Cd<sub>2</sub>MoZn<sub>4</sub> (I4/mmm) / r²SCAN+rVV10 / calculated energy gap 0.00 eV
C<sub>17</sub>H<sub>10</sub>N<sub>5</sub>O<sub>8</sub>Se<sub>4</sub> (P-1), constrained to the C<sub>17</sub>H<sub>10</sub>N<sub>5</sub>O<sub>8</sub>S<sub>4</sub> lattice / HSE06+D3(BJ) / calculated energy gap 1.12 eV
BiCa<sub>5</sub>O<sub>2</sub>P (Cm) / HSE06 hybrid DFT / calculated energy gap 2.08 eV
CoCu<sub>3</sub>Ni<sub>4</sub> (P4/mmm) / PBEsol+DMFT / calculated energy gap 0.00 eV
NaGaSb (C2/m), on the lattice of NaGaAs / TM (remark: doubtful: the gap is so narrow that the bands may be crossed or inverted) / calculated energy gap 0.14 eV
La<sub>2</sub>MgO<sub>6</sub>Ti (R-3) / HSE06 hybrid DFT / calculated energy gap 5.02 eV
Ca<sub>4</sub>NiPd<sub>3</sub>Zn<sub>2</sub> (C2) / AM05 / calculated energy gap 0.00 eV
Nb2Se3 (P21/m), +4.5% shear strain between [001] and [010] / r2SCAN meta-GGA / calculated energy gap 0.00 eV [lab value: unstrained Nb2Se3 (P21/m): band gap 0 eV (a metal, no gap)]
C<sub>18</sub>H<sub>10</sub>Cl<sub>2</sub>O<sub>2</sub>S<sub>2</sub> (P-1), under an applied pressure of 2 GPa / HSE06+D3 / calculated energy gap 1.94 eV [lab value: C18H10Cl2O2S2 (P-1) at ambient pressure: optical gap 2.08 eV (295 K, optical spectroscopy)]
ordered Cs$_2$Tl$_2$Te$_2$Se$_{0.5}$S$_{0.5}$ (P-1), -0.75% biaxial strain in the (001) plane / HSE06 hybrid DFT / calculated energy gap 0.00 eV
LaMnNP (P4/nmm), opposite spins on successive (001) layers / TM / calculated energy gap 0.00 eV
Cl<sub>2</sub>HfO (R3m), under an applied pressure of 0.5 GPa / r²SCAN+D3(BJ) / calculated energy gap 3.34 eV